Computed values

BaIrNiSi₂ [I4̄m2]; r²SCAN; ΔHf -0.7 eV atom⁻¹
TaV2Rh3Ni6 [C2/m]; r²SCAN; electronic DOS in a window of about ±0.4 eV centered on the Fermi energy 0.843 states/eV per atom; Voigt–Reuss–Hill shear modulus 121.1 GPa; modulus of elasticity (Hill average) 313.0 GPa; formation energy referenced to the P4/mmm phases of VRhNi₂ and TaRhNi₂ 9.624 meV atom⁻¹; νH 0.292; longitudinal acoustic velocity (polycrystalline average) 6.198 km s⁻¹
HfZn₃Zr₂ [P4/mmm]; r²SCAN; electronic DOS in a window of about ±0.2 eV centered on the Fermi energy 0.220 states/eV per atom
Mo3Si4 [I4/mmm], neutral Si-on-Mo antisite (14-fold site), 35-atom cell, Si-rich; GGA-PBEsol; defect formation enthalpy ΔHf 1.0 eV
tetragonal hafnium(IV) oxide, (100) slab, 8.9 Å thick film; PBE0@PBE (remark: doubtful: the cell's symmetry or starting geometry may have kept it from a lower structure); computed Eg^dir 5.697 eV [lab value: bulk HfO2 (monoclinic, P21/c): smallest direct gap = 5.61 eV (powder, 300 K, diffuse reflectance)]
RuO₂ (ruthenia) [Pa3̄], point defect Si_O, 6.25% Si doping; HSE; electronic DOS in a window of about ±0.4 eV centered on the Fermi energy 0.248 states/eV per atom
ordered Hf₀.₅Ti₂.₅N₂ [P1̄], point defect v_Ti⁰ (site 3 of 3), 30 atoms per supercell, pure elements as reference; r2SCAN+SOC (remark: doubtful: it includes the strain energy of another functional's geometry); defect formation enthalpy ΔHf 3.2 eV
ScSe₇Y₄ [Cm], point defect P_Se (site 5 of 7), site fraction 1/21; HSE; ΔE_sub 0.8 eV
MgPd14Sb [P4/mmm]; r²SCAN; a 5.598 Å; c-axis lattice parameter 7.790 Å
FePt₃ [P4/mmm], point defect Mg_Pt (site 2 of 2), site fraction 1/24; r²SCAN; a 3.913 Å; c-axis lattice parameter 3.832 Å; average distance from the dopant site to its 12 nearest neighbors 2.747 Å; relative change in volume per atom 0.105 %
B2 ScZn [Pm3̄m], point defect Al_Zn, site fraction 1/16; HISS; electronic DOS in a window of about ±0.4 eV centered on the Fermi energy 0.491 states/eV per atom
Sc2RuIr [Fm-3m], (110) surface, 9.0 Å film; DFT-LDA; vacuum work function 4.4 eV
AuBi₆Pd₃Sb₂ [R3̄], (0001) slab, 7.9 Å thick film; GGA-PBEsol (remark: doubtful: the cells may differ in a second way, such as a distortion that only some of them made, so their differences needn't come from the stated change); electronic DOS in a window of about ±0.2 eV centered on the Fermi energy 0.490 states/eV per atom
HfTaN [P4/nmm], Zr substituting for Ta, 1 in 8; PET-OMAD-S (machine-learned potential); ΔE_sub 0.1 eV
MoN₄Sc₃ [P2/c], point defect B_N (next to 1 Mo and 5 Sc), site fraction 1/16; r²SCAN; a 5.484 Å; b-axis length 6.293 Å; c-axis lattice parameter 5.417 Å; average distance from the dopant site to its 6 nearest neighbors 2.268 Å; relative change in volume per atom 1.834 %
CoGe₂Ir [P4/mmm], (110) slab, 6.2 Å thick film; vdW-DF2; computed E_gap 0.0 eV
Ag₅Cu [Cm], (010) slab, 7.1 Å thick film; GGA-PBEsol (remark: doubtful); electronic DOS in a window of about ±0.2 eV centered on the Fermi energy 0.285 states/eV per atom
Sc2Ni3Cu3 [R32]; r²SCAN; a 7.078 Å; c-axis lattice parameter 7.446 Å; mass per unit volume 7.041 g/cm^3; ⟨dNN⟩ 2.471 Å; average nearest-neighbor distance around Sc (CN = 12) 2.704 Å
Pt₅S₄Se₃Te₃ [P3m1], point defect Te_Se⁰ (site 1 of 3), 45 atoms per supercell; rVV10; electronic DOS in a window of about ±0.4 eV centered on the Fermi energy 0.319 states/eV per atom
Ni₂Ti₃Zn [P4/mmm]; r²SCAN (remark: doubtful: the k-mesh, or the interpolation on it, may be too coarse); a 3.052 Å; c-axis lattice parameter 9.012 Å
In3Al5N6P2 [P3m1], Mg substituting for Al (site 2 of 5), 1 in 15; r²SCAN; electronic DOS in a window of about ±0.4 eV centered on the Fermi energy 0.072 states/eV per atom
ordered W₀.₇₅Mo₁.₂₅N [Pmm2], point defect v_N⁰ (site 2 of 4), 24 atoms per supercell; GGA-PBEsol; electronic DOS in a window of about ±0.4 eV centered on the Fermi energy 0.569 states/eV per atom
LaRhScSi₂ [I4̄m2], (100) slab, 8.3 Å thick film; TASK; electronic DOS in a window of about ±0.2 eV centered on the Fermi energy 0.593 states/eV per atom
Cu₅Rh₄ [I4/mmm], point defect Al_Cu (next to 4 Cu and 8 Rh), site fraction 1/15; HSE; ΔE_sub -2.3 eV
Cl₂HgO₂Pb₂ [C2/m]; HSE; computed Eg^dir 3.730 eV
Cu₄MnZr [F4̄3m]; GGA-PBEsol; electronic DOS in a window of about ±0.4 eV centered on the Fermi energy 0.939 states/eV per atom; spin polarization ratio near the Fermi energy -51.16 %; largest local magnetic moment (spin contribution) 3.497 μ_B; magnetocrystalline anisotropy energy (MAE, easy axis positive) 0.000 meV atom⁻¹; magnetocrystalline anisotropy energy density (positive for an easy axis) 0.000 MJ/m³; orbital magnetic moment μL of the most magnetic species 0.018 μ_B
RhSnU [P6̄2m]; GGA-PBEsol; electronic DOS in a window of about ±0.4 eV centered on the Fermi energy 1.937 states/eV per atom; spin polarization ratio near the Fermi energy 79.02 %; largest local magnetic moment (spin contribution) 1.892 μ_B [lab value: ordered moment = 2.1 μB (for U, by neutron scattering)]
AgCu5 [Cmmm], (010) surface, 5.5 Å film; HISS; vacuum work function 4.4 eV
LaBiO2Te [P21/m]; HSE; computed E_gap 2.1 eV
Pb₃Se₂SnTe₂ [P1], point defect As_Te (next to 4 Pb and 2 Sn), site fraction 1/8; r²SCAN (remark: doubtful: it includes the strain energy of another functional's geometry); ΔE_sub 1.0 eV
La₄PdRh [P4/mcc], (101) slab, 4.7 Å thick film; GGA-PBEsol; vacuum work function 2.8 eV
AlPt₅ [P6̄2m], point defect v_Al⁰, 36 atoms per supercell; GGA-PBEsol; electronic DOS in a window of about ±0.4 eV centered on the Fermi energy 1.077 states/eV per atom